formula & space group & system & functional & calculated bandgap [eV] & expt. \\
\hline
Ga2TeSe & Ima2 & +1.5% biaxial strain in the (001) plane & rMS-RPBEl & 0.39 & GaTe0.5Se0.5 (alloy, monoclinic, C2/m): band gap = 1.8 eV (nanostructure, photoluminescence) \\